Computed values

r2SCAN+rVV10 gives orthorhombic Na₂SnBr₅ (Cmcm) an interband part of Im ε(ω) at a photon energy of 0.5 eV of 1.9, an interband part of Im ε(ω) at a photon energy of 0.75 eV of 0.00, an interband part of Im ε(ω) at a photon energy of 1 eV of 0.00, an interband part of Im ε(ω) at a photon energy of 1.25 eV of 0.00, an interband part of Im ε(ω) at a photon energy of 1.5 eV of 0.05 and an interband part of Im ε(ω) at a photon energy of 2 eV of 1.1.
DFT (r2SCAN) gives monoclinic Mn₃Ga₂Al₂ (C2/m) a per-atom electron population of the occupied Al(3p) states of 2.3 and a centroid of the occupied Al 3p PDOS (EF = 0) of -4.06 eV.
hybrid DFT (HSE06) gives monoclinic C₅H₅N₅O₅ (C2/c) a theoretical minimum direct band gap of 2.33 eV and a theoretical Eg (with SOC) of 2.26 eV.
DFT (r2SCAN) predicts that orthorhombic NaCuTiSeS₂ (Cmcm) has a first-neighbor distance r(Cu–S) of 2.23 angstrom, a first-neighbor distance r(Cu–Se) of 2.38 angstrom, a first-neighbor distance r(Ti–S) of 2.47 angstrom and a first-neighbor distance r(Na–Se) of 2.99 angstrom.
DFT (r2SCAN) predicts that rhombohedral Mg₃Ni₈Sn (R3m) has a cell volume per atom of 13.0 A^3/atom.
r2SCAN+rVV10 gives monoclinic KLaGeS₄ (P2₁) a ratio of bulk modulus to shear modulus of 1.68, a compressional wave velocity of 3.60 km s⁻¹, a vt of 2.07 km s⁻¹, an average sound velocity of 2.30 km s⁻¹, a θD of 231 K and an amorphous limit of the lattice thermal conductivity of 0.49 W/m·K.
DFT (r2SCAN) gives tetragonal Sr₄LaIn₅ (P4/mmm) (remark: metallic, and in good metals electrons carry most of the heat) a ratio of bulk modulus to shear modulus of 1.63, a compressional wave velocity of 3.39 km s⁻¹, a vt of 1.97 km s⁻¹, an average sound velocity of 2.18 km s⁻¹, a θD of 203 K and an amorphous limit of the lattice thermal conductivity of 0.40 W/m·K.
DFT (r2SCAN) predicts that tetragonal ScPt₄ZnGa₂ (P4/mmm) has a density of states at the Fermi level of 0.26 per eV per atom.
DFT (r2SCAN) gives hexagonal PuAgCd (P6̄m2) a first-neighbor distance r(Ag–Cd) of 2.94 angstrom and a closest Pu–Pu contact distance of 3.00 angstrom.
DFT (r2SCAN) gives tetragonal La₂YIn₃ (P4/mmm) an electric field gradient Vzz at La of -2.70 ×10²¹ V/m², an electric field gradient asymmetry η at the lanthanum nucleus of 0.00, a La NQCC (absolute value) of 13.4 MHz, a highest NQR transition frequency for La of 2.88 MHz, an electric field gradient Vzz at Y of 1.72 ×10²¹ V/m² and an electric field gradient asymmetry η at the yttrium nucleus of 0.00.
hybrid DFT (HSE06) predicts that Ba5BiAs2 (I4/mcm) has a theoretical E_gap of 0.13 eV.
DFT (r2SCAN) gives orthorhombic Pa₃UN₇ (Cmcm) a mh* along a of 1.0 m_e, an effective hole mass along the crystallographic c axis of 2.3 m_e and a mh* along b of 4.9 m_e.
DFT (r2SCAN) gives triclinic Pd₂PtAu₃ (P1̄) a ρλ along the worst axis of 17.5 ×10⁻¹⁶ Ω m².
DFT (r2SCAN) gives MgHf2Ir3 (P4/mmm) a density of states at the Fermi level of 0.36 per eV per atom.
DFT (r2SCAN) gives monoclinic CuSnAsSe₃ (P2₁/m) an in-plane electron mass of 0.27 m_e, an n-type DOS effective mass of 0.92 m_e, an effective density of states at the conduction band edge at 300 K of 2.2e+19 cm⁻³, an energy separation to the next conduction band of 0.41 eV, a hole mass of 0.36 m_e and a hole eff. mass (in-plane) of 0.30 m_e.
DFT (r2SCAN) gives cubic TaFeRuAl (F4̄3m) a ratio of bulk modulus to shear modulus of 1.66, a compressional wave velocity of 6.33 km s⁻¹, a vt of 3.66 km s⁻¹, an average sound velocity of 4.06 km s⁻¹, a θD of 506 K and an amorphous limit of the lattice thermal conductivity of 1.3 W/m·K.
r2SCAN + spin-orbit coupling predicts that orthorhombic Ga₂SiO₄F₂ (Pnma) has a r2SCAN+SOC band gap of 4.90 eV.
DFT (r2SCAN) predicts that orthorhombic CaCo₂SiC (Cmcm) (remark: metallic, and in good metals electrons carry most of the heat) has a ratio of bulk modulus to shear modulus of 1.70, a compressional wave velocity of 7.25 km s⁻¹, a vt of 4.17 km s⁻¹, an average sound velocity of 4.63 km s⁻¹, a θD of 587 K and an amorphous limit of the lattice thermal conductivity of 1.6 W/m·K.
DFT (r2SCAN) gives cubic Cu₆ScO₈ (Fm3̄m) a net magnetization of 0.057 T and a spin polarization of the density of states at the Fermi level of 3 %.
DFT (r2SCAN) gives Ba5SrAu5 (C2/m) a C46 of -0.1 GPa.
DFT (r2SCAN) predicts that monoclinic Ta₂Ga₃ (C2/m) has an interband part of Im ε(ω) at a photon energy of 0.5 eV of 21, an interband part of Im ε(ω) at a photon energy of 0.75 eV of 32, an interband part of Im ε(ω) at a photon energy of 1 eV of 29, an interband part of Im ε(ω) at a photon energy of 1.25 eV of 26, an interband part of Im ε(ω) at a photon energy of 1.5 eV of 26 and an interband part of Im ε(ω) at a photon energy of 2 eV of 22.
DFT (r2SCAN) predicts that orthorhombic RbNp₂F₇ (Cmmm) has an absolute value of the spin moment μS at the Np site (SOC included) of 3.28 μB.
When AgTe (Pnma) is measured, the volume is 25.74 Å³/atom (diffraction). r2SCAN+rVV10 predicts that orthorhombic AgTe (Pnma) has a cell volume per atom of 25.9 A^3/atom.
DFT (r2SCAN) gives orthorhombic Pr₂Co₂SiC (Immm) a modulus of rigidity (G) of 38.2 GPa, a Young modulus of 102 GPa, a lateral contraction ratio ν of 0.34, a density of 6.74 g/cm^3, an incompressibility K of 99.7 GPa and an A^U of 1.9.